{"compound": "Fe2CoAlC", "space_group": "P4/mmm", "system": "at 3 GPa", "method": "MACE-MPA-0 (machine-learned potential)", "average volume per atom [Å³ per atom]": 10.3}
{"compound": "monoclinic Ca2O8Si3", "space_group": "No. 12", "method": "HSE06 hybrid DFT", "average volume per atom [Å³ per atom]": 10.4}
{"compound": "tetragonal CoFe5Rh2", "space_group": "No. 123", "method": "DFT (PBEsol)", "average volume per atom [Å³ per atom]": 12.1}
{"compound": "B20 chromium monosilicide", "system": "-1.5% biaxial strain in the (110) plane", "method": "PET-OMat-S (machine-learned potential)", "average volume per atom [Å³ per atom]": 11.8, "lab value": "unstrained CrSi (P213): volume = 12.33 Å³/atom (diffraction)"}